Calculated properties

Task: estimate the HSE06@PBE result for Al2SnWO8 [Cm] (+2.25% shear, axes [100] and [010]).
Answer: calculated band gap Eg 3.82 eV

Task: estimate the WC result for lanthanum scandate [P-3m1].
Answer: harmonic mean of the directional hole effective masses 3.388 m0

Task: estimate the LDA result for RuMnGa2 [P4/mmm] (6 GPa).
Answer: calculated band gap Eg 0.00 eV

Q: What does SevenNet-l3i5 (machine-learned potential) give for WMo3 [P2/m]?
A: The formation energy per atom is -0.03 eV per atom.

Q: What does PBE give for PdNi2 [Immm] (in the ferromagnetic phase)?
A: The DOS within ~0.4 eV of EF is 1.510 states/eV per atom, the spin polarisation near the Fermi level is -66.63 % and the largest local magnetic moment (spin contribution) is 0.749 μB.

Q: What does PBEsol give for InGa3O6 [Cm] (6 GPa)?
A: The electron effective mass is 0.21 m0.

Task: estimate the vdW-DF-cx result for TaNbS8 [P422] (+1.2% shear strain between [100] and [001]).
Answer: DOS within ~0.2 eV of EF 0.255 states/eV per atom

Q: What does LDA give for Pb2BiSbS6 [C2/m] (remark: doubtful: it includes the strain energy of another functional's geometry)?
A: The formation energy per atom is -0.27 eV per atom.

Q: What does SevenNet-l3i5 (machine-learned potential) give for HgSiO3 [R32]?
A: The formation energy per atom is -1.37 eV per atom.

Q: What does r2SCAN give for HfZr2GeO8 [Cm]?
A: The formation energy per atom is -3.25 eV per atom.

Q: What does PBEsol give for Ni4SiGe3 [Cm] (-0.8% [100] uniaxial strain)?
A: The largest Si–ligand distance in the first coordination shell is 2.380 Å and the mean lateral strain ε_lat is 0.214 %.

Task: estimate the PET-OMAD-S (machine-learned potential) result for MgCdSTe [P3m1] ((0001)-plane biaxial strain: +2%) (remark: without LO-TO splitting).
Answer: maximum zone-center phonon frequency (no LO-TO splitting) 334 1/cm

Task: estimate the CHGNet 0.3.0 (machine-learned potential) result for LiMg2Mn3O8 [R3m] ((0001)-plane biaxial strain: -2.4%).
Answer: volume 10.3 A^3/atom

Q: What does LDA give for Cs2Ge2Cl3Br3 [P-4m2]?
A: The calculated smallest valence-to-conduction band gap at the same k-point is 0.474 eV.

Q: What does PBEsol give for monoclinic lithium metaborate (remark: doubtful)?
A: The harmonic mean of the directional hole effective masses is 2.143 m0.

Q: What does LDA+U give for TaSbV2O10 [Pm]?
A: The calculated band gap Eg is 1.36 eV.

Q: What does rigid-ion Morse (force field) give for SnGeSi2O8 [Pm]?
A: The lowest optical phonon frequency at Γ (imaginary shown as negative) is -99.94 1/cm.

Task: estimate the PBEsol result for Zr3TiZn8 [R3m].
Answer: volume 15.6 A^3/atom

Task: estimate the PBEsol result for BiScO3 [Pnma] (-3% uniaxial strain along [100]).
Answer: largest Sc–ligand distance in the first coordination shell 2.122 Å and mean lateral strain ε_lat 1.014 %

Q: What does PET-OMat-S (machine-learned potential) give for Lu2CuGa8 [P4/mmm]?
A: The Voigt–Reuss–Hill shear modulus is 32.97 GPa, the aggregate Young's modulus Y (VRH) is 85.70 GPa, the elastic constant C11 is 119.3 GPa, the elastic constant C12 is 36.29 GPa, the elastic constant C13 is 52.72 GPa and the elastic constant C33 is 121.7 GPa.

Q: What does PBE+D3(BJ) give for TlGaSeTe [P3m1]?
A: The volume is 30.1 A^3/atom.

Q: What does PBEsol give for chalcopyrite BeGeP2 (-1.5% [001] uniaxial strain) (remark: without LO-TO splitting)?
A: The maximum zone-center phonon frequency (no LO-TO splitting) is 622 1/cm.

Q: What does PBEsol give for InGaCdO4 [R3m] (remark: doubtful)?
A: The εs is 11.9.

Q: What does PET-OMat-S (machine-learned potential) give for titanium nitride (-0.5% [001] uniaxial strain)?
A: The volume is 9.6 A^3/atom.
Experimentally, unstrained TiN (Fm-3m) has a volume of 9.51 Å³/atom (diffraction).

Task: estimate the PBE result for VZr2TaSi4 [Pmmm].
Answer: DOS within ~0.2 eV of EF 0.502 states/eV per atom

Task: estimate the rigid-ion Morse (force field) result for Mg3ZnGe2O8 [R-3m].
Answer: volume 10.3 A^3/atom

Task: estimate the LDA result for B2 AgGd [Pm-3m].
Answer: total magnetic moment per atom 3.55 μB per atom

Task: estimate the rev-vdW-DF2 result for 2H-WTe2 [P63/mmc].
Answer: Voigt–Reuss–Hill shear modulus 33.25 GPa, aggregate Young's modulus Y (VRH) 78.32 GPa, elastic constant C11 133.9 GPa, elastic constant C12 25.86 GPa and elastic constant C13 11.73 GPa
Measurements on WTe2 (Pmn21) find a Young's modulus of 149.1 GPa (monolayer).

Task: estimate the LDA result for aluminum arsenide.
Answer: harmonic mean of the directional hole effective masses 0.231 m0

Q: What does SevenNet-l3i5+D3(BJ) (machine-learned potential) give for lithium gallate [P4/mmm] (+0.8% [001] uniaxial strain)?
A: The E_strain is 0.746 meV per atom and the uniaxial stress (tension positive) is 3.510 GPa.

Task: estimate the LDA result for La2YAlO6 [C2/m].
Answer: electron effective mass 1.20 m0

Task: estimate the PBE+U result for Tl2Co2B2O7 [P-31c].
Answer: largest local magnetic moment (spin contribution) 2.650 μB